r2SCAN+rVV10 gives SmCrB4 (Pbam, no. 55) (treated as non-magnetic) a mean atomic volume of 10.1 Å3/atom.
r2SCAN, harmonic predicts that Sc3GaO (Pm-3m, no. 221) has a frequency of the lowest-lying optic mode at the Brillouin-zone centre (r²SCAN, imaginary taken as negative) of 147 cm-1, an ω_max(Γ) (r2SCAN, no LO-TO splitting) of 518 cm-1, a lowest wavenumber of the cell-doubling phonons calculated with r2SCAN (negative if imaginary) of 43 cm-1, a largest imaginary phonon frequency (r2SCAN, given as negative, 0 if none) of 0 cm-1, a highest phonon frequency calculated with r2SCAN of 518 cm-1 and a first moment of the normalized r2SCAN phonon density of states of 241 cm-1.
Experiment gives FePd3 (atomically ordered cubic (Cu3Au type), Pm-3m) a bulk modulus of 183 GPa (high-pressure powder neutron diffraction). DFT-r2SCAN gives FePd3 (I4/mmm, no. 139) a compression modulus of 184 GPa.
DFT-r2SCAN predicts that Ca2MnTaO6 (P-1) has an enthalpy of formation of -3.04 eV atom⁻¹.